Calculated properties

With DFT-PBEsol, we obtain for UPSe (space group P4/nmm, no. 129) (uniaxial [001] strain of +1.6%) a magnetization M of 0.7 Bohr magnetons per atom. Experimentally, unstrained UPSe (I4/mmm) has a saturation moment per atom of 0.3433 μB (5 K, spontaneous moment from easy-axis magnetisation).
With DFT-HSE06, we obtain for MgNiAs (space group F-43m, no. 216) a density of states N(E) averaged over approximately EF ± 0.2 eV of 0.387 states/eV per atom and a mean carrier speed at the Fermi energy of 7.862 10⁵ m/s.
Calculations on SnAuSc (space group P-62m, no. 189) with DFT-PBEsol yield a density of states N(E) averaged over approximately EF ± 0.2 eV of 0.611 states/eV per atom.
With PET-MAD-S 1.6 (machine-learned potential), we obtain for InKFr2Cl6 (space group Fm-3m, no. 225) a ΔHf of -2.0 eV per atom.
With HSE06+D3(BJ), we obtain for C2H4O2SSe (space group Pc, no. 7) (remark: without LO-TO splitting) a top zone-centre optical mode of 3220 1/cm.
With PET-OMAD-S (machine-learned potential), we obtain for ZnMo2C (space group R3m, no. 160) a K0 of 172 GPa.
Calculations on delafossite CuLaO2 (space group R-3m, no. 166) (under biaxial strain of +0.8% in the (10-10) plane) with DD-r²SCANH+SOC yield a calculated energy band gap of 4.5 eV.
Calculations on V6PdPtSi4 (space group Pm, no. 6) (uniaxial [010] strain of -3%) with DFT-r2SCAN yield a mean atomic volume of 13 Å^3/atom.